With GGA-PBEsol, we obtain for tetragonal DyCo2BC (I4mm, No. 107) a formation energy from the elements of -0.45 eV atom⁻¹.
With GGA-PBEsol, we obtain for L12 TiPd<sub>3</sub> a formation energy from the elements of -0.68 eV atom⁻¹. Experiment gives TiPd3 (P63/mmc) a formation enthalpy of -260 kJ/mol.
Calculations on W<sub>4</sub>B<sub>3</sub>C<sub>3</sub> (Amm2) (1 + 1 superlattice) with HSE yield a formation energy from the elements of 0.36 eV atom⁻¹.
Calculations on MnCoFe<sub>2</sub>Al<sub>8</sub> (P4/mmm) (2 + 2 superlattice) with HSE (remark: doubtful) yield a formation energy from the elements of -0.10 eV atom⁻¹.
Calculations on V2CSn MAX phase (P63/mmc) with RPA@r2SCAN yield a formation energy from the elements of -0.40 eV atom⁻¹.
With AM05, we obtain for Mg<sub>2</sub>Ag<sub>2</sub>AsP (P4mm) (1 + 1 superlattice) (remark: doubtful: it includes the strain energy of another functional's geometry) a formation energy from the elements of -0.28 eV atom⁻¹.
Calculations on MgCdCo2Ni2In2 (P-4m2) (1 + 1 superlattice) with LDA (remark: doubtful) yield a formation energy from the elements of -0.02 eV atom⁻¹.
With MACE-MPA-0 (machine-learned potential), we obtain for VIrNiSi<sub>3</sub> (R3m) a formation energy from the elements of -0.42 eV atom⁻¹.
Calculations on PdPtTe<sub>2</sub> (P-3m1) (3 + 3 superlattice) with rev-vdW-DF2 (remark: doubtful: it includes the strain energy of another functional's geometry) yield a formation energy from the elements of -0.16 eV atom⁻¹.
With HSE, we obtain for Ge2Po2TeS (Pm) (1 + 1 superlattice) (remark: doubtful: it includes the strain energy of another functional's geometry) a formation energy from the elements of 0.01 eV atom⁻¹.
With GGA-PBEsol, we obtain for Cr<sub>3</sub>Sn (Pm-3n) a formation energy from the elements of 0.22 eV atom⁻¹.
Calculations on Rh2Cu3Ni3 (Pmmm) (1 + 1 superlattice) with MS0 (remark: doubtful: it includes the strain energy of another functional's geometry) yield a formation energy from the elements of 0.09 eV atom⁻¹.
With LDA, we obtain for Ir<sub>2</sub>TeSeF<sub>2</sub> (P3m1) (2 + 2 superlattice) (remark: doubtful: it includes the strain energy of another functional's geometry) a formation energy from the elements of -0.64 eV atom⁻¹.
Calculations on TlInSn<sub>2</sub>Bi<sub>2</sub> (Pm) (1 + 1 superlattice) with optB86b-vdW (remark: doubtful: it includes the strain energy of another functional's geometry) yield a formation energy from the elements of 0.02 eV atom⁻¹.
With GGA-PBEsol, we obtain for BaLiAgGa (P2<sub>1</sub>/m) (2 + 2 superlattice) a formation energy from the elements of -0.26 eV atom⁻¹.
With vdW-DF, we obtain for BaSrGa6Al2 (P4mm) (1 + 1 superlattice) (remark: doubtful: it includes the strain energy of another functional's geometry) a formation energy from the elements of -0.42 eV atom⁻¹.
With GGA-PBEsol, we obtain for MoFePt2 (P4/mmm) a formation energy from the elements of -0.28 eV atom⁻¹.
Calculations on Ta<sub>2</sub>Mo<sub>2</sub>CoIrRh<sub>2</sub> (Pmmm) (1 + 1 superlattice) with r2SCAN+rVV10 yield a formation energy from the elements of -0.28 eV atom⁻¹.
Calculations on K<sub>6</sub>OSe<sub>2</sub> (P-3m1) with AM05 yield a formation energy from the elements of -1.02 eV atom⁻¹.
With GGA-PBEsol, we obtain for Zr<sub>2</sub>Ge (I4/mcm) a formation energy from the elements of -0.81 eV atom⁻¹.
Calculations on Ba2Cu2AsSb (Pmma) with GGA-PBEsol yield a formation energy from the elements of -0.73 eV atom⁻¹.
With LDA, we obtain for PtMn2Ni2 (P4/m) (1 + 1 superlattice) (remark: doubtful: it includes the strain energy of another functional's geometry) a formation energy from the elements of 0.06 eV atom⁻¹.
With r²SCAN, we obtain for PdPtSi (P6<sub>3</sub>mc) a formation energy from the elements of -0.70 eV atom⁻¹.
With rev-vdW-DF2, we obtain for trigonal Sn2Zn2TeSSe2 (P3m1) (1 + 1 superlattice) a formation energy from the elements of -0.37 eV atom⁻¹.